[PBEsol] KBaInP2 (P-4m2): formation energy from the elements = -0.27 eV atom⁻¹
[PBEsol] Hf3ZrO8 (I-42m, No. 121), +2% uniaxial strain parallel to [001]: average lateral strain = -0.206 %
[PBE] LuTaO4 (P2_1/c, No. 14) (remark: doubtful): conduction-band effective mass = 1.60 m_0
[PBEsol] Nb2SeS (P-6m2, No. 187) (remark: without LO-TO splitting): highest phonon wavenumber at q = 0 (without LO–TO splitting) = 350 cm^-1
[PBEsol] VTaO4 (I4_1md, No. 109), +2% biaxial strain parallel to (001): volume per atom = 11.1 Å^3/atom
[PET-OMat-S (machine-learned potential)] Li2ScTiRh4 (R-3m, No. 166): G_VRH = 52.26 GPa, modulus of elasticity (Hill average) = 138.6 GPa, C11 = 202.4 GPa, C12 = 97.94 GPa, C13 = 96.26 GPa, C33 = 205.7 GPa
[r2SCAN] Mg3Zn5S8 (Pm, No. 6), +2% biaxial strain parallel to (100), zero out-of-plane strain: mh* (harmonic average over directions) = 0.598 m_0, E_strained − E_unstrained = 7.762 meV/atom, average of the two in-plane principal stresses (tension taken as positive) = 2.947 GPa
[optB88-vdW] Co5N8 (F-43m, No. 216), fixed Co5O8 cell: near-Fermi-level density of states (DOS, window half-width ≈ 0.4 eV) = 0.641 states/eV per atom, spin polarization ratio near the Fermi energy = 1.18 %, largest on-site spin moment = 0.172 μ_B
[PET-OMat-S (machine-learned potential)] NbRuMo2 (Fm-3m, No. 225): min. optical phonon freq. at Γ (imag. as negative) = 43.27 cm^-1
[PBE+D3(BJ)] W4SeTe7 (Pm, No. 6), -3% biaxial strain parallel to (001): a = 6.012 angstrom, b lattice parameter = 3.357 angstrom, c = 14.00 angstrom, mass per unit volume = 10.04 g/cc, mean distance to the closest neighbouring atom = 2.702 angstrom, shortest Se–X distance (X in the first shell) = 2.613 angstrom
[SevenNet-0 (machine-learned potential)] Ta2NbCo9 (P-3m1, No. 164), pressurized to 5 GPa: volume per atom = 11.8 Å^3/atom
[PBE+D3(BJ)] Fe2PBr (P4mm, No. 99), AFM, alternating (100) planes: near-Fermi-level density of states (DOS, window half-width ≈ 0.4 eV) = 0.893 states/eV per atom, spin polarization ratio near the Fermi energy = -13.59 %, largest on-site spin moment = 1.896 μ_B, relative energy vs. the run started from ferromagnetic order = 72.30 meV per Fe atom
[MACE-MPA-0 (machine-learned potential)] Fe2Pt2Ni3 (I4/mmm, No. 139): formation energy from the elements = -0.06 eV atom⁻¹
[r2SCAN] Ta6NbC7 (Immm, No. 71): longest Ta bond length in the first coordination shell = 2.237 angstrom
[HSE06@PBE] WPCl, 2D sheet, ε_biax = +2% in plane (remark: doubtful): EA = 5.08 eV
[PBEsol] LaNi3 (R-3m, No. 166), +0.5% biaxial strain parallel to (0001): a = 4.991 angstrom, c = 24.52 angstrom, mass per unit volume = 8.896 g/cc, mean distance to the closest neighbouring atom = 2.554 angstrom, shortest La–X distance (X in the first shell) = 2.866 angstrom, longest La bond length in the first coordination shell = 3.393 angstrom [experimental value: unstrained LaNi3 (R-3m): a = 5.086, c = 25.01 Å (diffraction)]
[MACE-MPA-0 (machine-learned potential)] TiNiGeSi (Pm, No. 6): B0 = 115 GPa
[LDA] Al5GaAs4Sb2 (P1, No. 1): conduction-band effective mass = 0.07 m_0
[PBE] InAlAsSb (R3m, No. 160), fixed InGaAsSb cell: mean distance to the closest neighbouring atom = 2.586 angstrom, mean bond length between the Al site and its 4 nearest neighbours = 2.638 angstrom
[PBEsol] Zr6MnTe2 (P-62m, No. 189): magnetic moment per atom = 0.09 Bohr magnetons per atom
[PET-OMAD-S (machine-learned potential)] Ca3Zn4As4 (Immm, No. 71): volume per atom = 20.0 Å^3/atom
[PET-OMAD-S (machine-learned potential)] SiC (P3m1, No. 156): formation energy from the elements = -0.27 eV atom⁻¹ [experimental value: SiC (phase not stated): formation enthalpy = -65.3 kJ/mol (298 K)]
[PBEsol] La4Y2O9 (R3), -1% biaxial strain in the (0001) plane: conduction-band effective mass = 1.15 m_0
[PET-MAD-S 1.6+D3(BJ) (machine-learned potential)] In3AlAs4 (Cm), -1% uniaxial strain along [100]: volume per atom = 26.4 Å^3/atom
[rSCAN] CaCu2S2 (I4/mmm, No. 139): volume per atom = 16.7 Å^3/atom
[PBE] hexagonal CuS, +2.4% uniaxial strain parallel to [0001]: a = 3.798 angstrom, c = 16.89 angstrom, mass per unit volume = 4.513 g/cc, mean distance to the closest neighbouring atom = 2.212 angstrom, shortest S–X distance (X in the first shell) = 2.125 angstrom, longest S bond length in the first coordination shell = 2.410 angstrom [experimental value: unstrained CuS (covellite, P63/mmc): a = 3.796, c = 16.382 Å (single crystal, single-crystal XRD), density = 4.6 g/cm³]
[PET-OMat-S (machine-learned potential)] TaHf5C4Si2 (P-3m1, No. 164): G_VRH = 117.8 GPa, modulus of elasticity (Hill average) = 292.8 GPa, C11 = 330.3 GPa, C12 = 105.6 GPa, C13 = 123.3 GPa, C33 = 340.9 GPa
[PBEsol] GaVO4 (Cmmm, No. 65), pressurized to 15 GPa: conduction-band effective mass = 0.76 m_0
[PET-MAD-S 1.6+D3(BJ) (machine-learned potential)] CaZnF2I2 (R-3m, No. 166): formation energy from the elements = -1.87 eV atom⁻¹
[PBE] V7Cu3B2C6 (P6/mmm, No. 191): a = 7.665 angstrom, c = 3.187 angstrom
[LDA] AlGa3P4 (P-43m, No. 215), fixed AlIn3P4 cell: conduction-band effective mass = 0.06 m_0
[MACE-MPA-0 (machine-learned potential)] Mn3C (Cmcm), at 6 GPa: volume per atom = 8.9 Å^3/atom